{"formula": "KrF3", "sg": "P21/c", "xc": "HSE06+BSE", "binding energy of the lowest direct exciton [eV]": 3.817, "energy of the lowest bright exciton [eV]": 3.054}
{"formula": "Zr2WSi2", "sg": "P4/mbm, tetragonal", "case": "(001) plane strained biaxially by +2.4%, remaining dimensions unchanged", "xc": "LAK", "reflectance at 589 nm [%]": 49.86, "refractive index at 589 nm": 3.396, "extinction coefficient at 589 nm": 2.787, "refractive index at 193 nm": 2.322, "extinction coefficient at 193 nm": 2.356}
{"formula": "Ti2PtAl3", "sg": "Cmmm, orthorhombic", "xc": "PBEsol+DMFT", "computed band gap [eV]": 0.0}
{"formula": "ordered ZrS0.8Se1.2", "sg": "C2/m, monoclinic", "xc": "r2SCAN+D3(BJ)", "remark": "doubtful", "mean electron mass [m_e]": 0.59}
{"formula": "CrPt3", "sg": "P6_3/mmc, hexagonal", "xc": "r²SCAN", "net moment [μB/atom]": 0.8, "measured": "CrPt3 (Pm-3m): net moment 0.63 μB/atom (from the magnetisation, on an annealed alloy)"}
{"formula": "La5LuAs6", "sg": "C2/m, monoclinic", "xc": "r²SCAN", "mean distance from the Lu site to its 6 nearest neighbours [Å]": 2.970}
{"formula": "ZnAl4Sb4S", "sg": "R3m, rhombohedral", "xc": "GGA-PBEsol", "remark": "without LO-TO splitting", "top optical phonon [cm-1]": 429}
{"formula": "W4NiRhAl6", "sg": "P-3m1, trigonal", "xc": "GGA-PBEsol", "volume [Å³/atom]": 14}
{"formula": "HCl", "sg": "Pnma, orthorhombic", "case": "under an applied pressure of 6 GPa", "xc": "HSEsol", "mean electron mass [m_e]": 0.56}
{"formula": "Bi6O8S", "sg": "R-3, rhombohedral", "xc": "r²SCAN", "mean electron mass [m_e]": 0.47}
{"formula": "B2 NiAl", "xc": "GGA-PBEsol", "elastic constant C44 [GPa]": 128.6, "Poisson's ratio (Hill average)": 0.305, "longitudinal speed of sound in a polycrystal [km/s]": 6.755, "transverse speed of sound in a polycrystal [km/s]": 3.580, "elastic Debye temperature [K]": 524.2, "measured": "C44 113 GPa (β2 (CsCl type), single crystal, 298 K), Poisson's ratio 0.313 (polycrystal, 295 K)"}
{"formula": "Ga2STe2", "sg": "Imm2, orthorhombic", "xc": "HLE17", "remark": "doubtful", "hole mass (harmonic mean over directions) [m_e]": 0.511}
{"formula": "monoclinic HfO2", "sg": "P21/c", "case": "-2.25% biaxial strain in the (001) plane", "xc": "HSE06@PBE", "computed smallest direct gap [eV]": 6.011, "measured": "unstrained HfO2 (monoclinic, P21/c): smallest direct gap 5.61 eV (powder, 300 K, diffuse reflectance)"}
{"formula": "V3IrNi3Si5", "sg": "R3m, rhombohedral", "xc": "r²SCAN", "net moment [μB/atom]": 0.2}
{"formula": "Na2ZrTeO6", "sg": "R-3", "xc": "GGA-PBEsol", "remark": "doubtful", "elastic Debye temperature [K]": 555.2}
{"formula": "Y4N2STe2", "sg": "C2/m, monoclinic", "case": "ε_[001] = -1.6%, uniaxial", "xc": "HSE", "lattice constant a [Å]": 13.76, "lattice constant b [Å]": 4.009, "lattice constant c [Å]": 10.22, "density [g/cm³]": 5.186, "mean distance to the nearest neighbour [Å]": 2.427, "shortest distance from Y to its first shell of neighbours [Å]": 2.127}
{"formula": "Sr3Sc2TiO9", "sg": "P-3m1, trigonal", "xc": "DFT-LDA", "remark": "doubtful: it includes the strain energy of another functional's geometry", "energy of formation [eV/atom]": -3.3}
{"formula": "La6Al2O", "sg": "Fm-3m, cubic", "xc": "r²SCAN", "density of states within about 0.2 eV of the Fermi level [states/eV per atom]": 0.846, "shear modulus (Hill average) [GPa]": 27.11, "Young's modulus (Hill average) [GPa]": 66.70, "elastic constant C11 [GPa]": 79.60, "elastic constant C12 [GPa]": 22.02, "elastic constant C44 [GPa]": 26.04}
{"formula": "Pb2ZrTiO6", "sg": "P4mm", "xc": "GGA-PBEsol", "lattice constant a [Å]": 3.994, "lattice constant c [Å]": 8.412, "density [g/cm³]": 8.036, "mean distance to the nearest neighbour [Å]": 2.066}
{"formula": "TiHfZrTaSe8", "sg": "Cm, monoclinic", "case": "under an applied pressure of 2 GPa", "xc": "rev-vdW-DF2", "volume [Å³/atom]": 22}
{"formula": "Co2Pt2NiAl", "sg": "C2/m", "case": "-3% uniaxial strain along [001]", "xc": "EAM (force field)", "volume [Å³/atom]": 13}
{"formula": "Ta3WC3", "sg": "R3m, rhombohedral", "xc": "MACE-MPA-0 (machine-learned potential)", "energy of formation [eV/atom]": -0.4}
{"formula": "V2MoSe6", "sg": "P-6m2, hexagonal", "case": "ε_[11-20] = +2%, uniaxial", "xc": "rev-vdW-DF2", "largest spin moment on one atom [μB]": 0.841, "energy relative to the unstrained cell [meV/atom]": 3.298, "uniaxial stress, positive in tension [GPa]": 2.542}
{"formula": "C7H3F2N", "sg": "P2_1/m, monoclinic", "xc": "HSE06+D3", "remark": "doubtful", "hole mass (harmonic mean over directions) [m_e]": 3.207}